First-principles data

## In₂GaSb₃ (space group I4̄m2), biaxial ε∥ = +1%, (001) plane
GGA-PBE results
energy relative to the unstrained structure: 1.157 meV per atom
average in-plane normal stress (+ tensile, − compressive): 0.545 GPa

## Ag₂CoAl (space group P4/mmm)
GGA-PBEsol results
average Fermi velocity: 3.108 10⁵ m/s

## CdI2-type HfS₂
GW (G₀W₀@PBEsol) results
theoretical band-gap energy: 1.65 eV
experimental value: band gap 1.99 eV (1T, CdI2-type, 300 K, optical absorption)

## zinc blende Si₀.₅Sn₀.₅
GFN1-xTB (tight binding) results
remark: without LO-TO splitting
maximum zone-center phonon frequency (no LO-TO splitting): 360 cm^-1